First-principles data

When RuZrNbN2 (space group R3m) (-3% uniaxial strain along [0001]) is calculated with DFT (PBEsol), the D(E) averaged from about 0.2 eV below to about 0.2 eV above EF is 0.635 states/eV per atom, the elastic strain energy is 12.24 meV/atom and the uniaxial stress (+ tensile, − compressive) is -10.17 GPa.

When TaNi3 (space group Pm-3m) is calculated with MS2, the D(E) averaged from about 0.2 eV below to about 0.2 eV above EF is 1.940 states/eV per atom and the mean Fermi speed is 1.429 10⁵ m/s.

We ran DFT-LDA on CrPt2 (space group Immm) (remark: not the ground state; doubtful) and found that its D(E) averaged from about 0.2 eV below to about 0.2 eV above EF is 0.873 states/eV per atom and its mean Fermi speed is 3.620 10⁵ m/s.

When AuGa (space group Pnma) is calculated with r2SCAN meta-GGA, the D(E) averaged from about 0.2 eV below to about 0.2 eV above EF is 0.222 states/eV per atom, the shear modulus (VRH average) is 35.77 GPa, the aggregate Young's modulus Y (VRH) is 95.96 GPa, the Poisson's ratio (Voigt–Reuss–Hill average) is 0.342, the longitudinal wave speed cL in a polycrystal is 3.449 km/s and the S-wave velocity of the polycrystalline material is 1.692 km/s.

When Au2Cu3 (space group C2/m) is calculated with r2SCAN meta-GGA, the D(E) averaged from about 0.2 eV below to about 0.2 eV above EF is 0.279 states/eV per atom and the energy per atom referenced to the R-3m structure is -80.85 meV/atom.

We ran DFT (PBEsol) on Ru3Ge (space group Fm-3m) and found that its D(E) averaged from about 0.2 eV below to about 0.2 eV above EF is 1.394 states/eV per atom, its mean Fermi speed is 2.276 10⁵ m/s, its electron spin polarization in an energy window around EF is 6.86 % and its largest on-site spin moment is 0.900 μ_B.

When MgZr4N5 (space group Immm) (-1.5% biaxial strain in the (001) plane) is calculated with AM05, the D(E) averaged from about 0.2 eV below to about 0.2 eV above EF is 0.242 states/eV per atom.

We ran DFT-LDA on Al2O (space group I41/amd) and found that its D(E) averaged from about 0.2 eV below to about 0.2 eV above EF is 0.046 states/eV per atom.

We ran TASK on Mg2HfBiO6 (space group R3) and found that its D(E) averaged from about 0.2 eV below to about 0.2 eV above EF is 0.483 states/eV per atom.

We ran DFT (PBEsol) on Ag (space group Fm-3m) and found that its D(E) averaged from about 0.2 eV below to about 0.2 eV above EF is 0.262 states/eV per atom, its mean Fermi speed is 14.21 10⁵ m/s, its shear modulus (VRH average) is 35.14 GPa, its aggregate Young's modulus Y (VRH) is 95.95 GPa, its elastic stiffness constant C11 is 143.4 GPa and its elastic stiffness constant C12 is 106.1 GPa. In experiments on Ag (Fm-3m), the shear modulus is 29 GPa (fcc), the Young's modulus is 76 GPa (fcc, annealed), the C11 is 124 GPa (single crystal, 300 K) and the C12 is 93.67 GPa (300 K, adiabatic).

We ran DFT (PBEsol) on AgAl2S4 (space group P-42m) ((001)-plane biaxial strain: +1.5%) and found that its D(E) averaged from about 0.2 eV below to about 0.2 eV above EF is 0.614 states/eV per atom, its elastic strain energy is 2.624 meV/atom and its mean in-plane normal stress in the tension-positive convention is 1.199 GPa.

We ran DFT (PBEsol) on Co4Pt4Ni (space group I4/mmm) and found that its D(E) averaged from about 0.2 eV below to about 0.2 eV above EF is 0.955 states/eV per atom, its electron spin polarization in an energy window around EF is -41.93 % and its largest on-site spin moment is 1.842 μ_B.